Computed values

1. MnCo4Ni3 in P-4m2, -1% uniaxial strain along [001]: PBEsol magnetization M 1.40 Bohr magnetons per atom
2. VNbO4 in Cmmm, +3% biaxial strain in the (010) plane, other dimensions held: PBEsol magnetization M 0.32 Bohr magnetons per atom
3. AlRuO3 in Pm-3m: r2SCAN (remark: not the ground state; doubtful) magnetization M 1.00 Bohr magnetons per atom
4. Li2Ni3NbO8 in P63mc: PBE magnetization M 0.21 Bohr magnetons per atom
5. CdBeTiPb2 in P4/nmm: WC (remark: doubtful) magnetization M 0.11 Bohr magnetons per atom
6. Co2Ni2SiGe in P3m1, at 2.5 GPa: PBE (remark: doubtful) magnetization M 0.00 Bohr magnetons per atom
7. CoFe in Amm2, -1.5% uniaxial strain along [001]: PBE magnetization M 2.18 Bohr magnetons per atom [experimental value: CoFe (Pm-3m): net moment = 2.42 μB/atom (at room temperature, by vibrating sample magnetometry, on an annealed powder)]
8. Ca3VCAs2 in P-6m2: r2SCAN magnetization M 0.33 Bohr magnetons per atom
9. Cu2CoAl in P3m1: revTPSS (remark: doubtful) magnetization M 0.01 Bohr magnetons per atom
10. Sr2BiVO6 in P4/mmm: PBE+U (remark: not the ground state) magnetization M 0.10 Bohr magnetons per atom
11. CoPd in Cmmm, +2% uniaxial strain along [001], other dimensions held: PBEsol magnetization M 1.09 Bohr magnetons per atom [experimental value: unstrained CoPd (phase not stated): saturation moment per atom = 1.16 μB]
12. CaMn2PAs in P3m1, at 2 GPa: PBEsol magnetization M 0.02 Bohr magnetons per atom
13. Fe3NiB2 in Cmcm, +1% biaxial strain in the (001) plane: LDA magnetization M 1.06 Bohr magnetons per atom
14. Cr2I2ClBr3, sheet, +1% biaxial strain in its plane: r2SCAN magnetization M 0.75 Bohr magnetons per atom
15. HgMnTe2 in P-4m2, -1.5% biaxial strain in the (001) plane: PBE magnetization M 0.00 Bohr magnetons per atom
16. MnCo2TiF10 in P2_1/c: r2SCAN magnetization M 0.07 Bohr magnetons per atom